Simulation summary

formula & space group & theory & longitudinal sound speed [km/s] & shear-wave speed [km/s] & Debye temperature [K] & measured \\
\hline
face-centered cubic Pd & - & LAK & 4.07 & 1.89 & 248 & longitudinal speed of sound 4372 m/s (polycrystal, 293 K), transverse speed of sound 1.958 km/s (298 K, quasi-isotropic), Debye temperature 270 K (resistivity, high-temperature value, from about a third of theta to theta) \\
marcasite-type RuSb2 & Pnnm & BLYP & 4.72 & 2.86 & 326 & Debye temperature 359 K (single crystal, calorimetric, specific heat) \\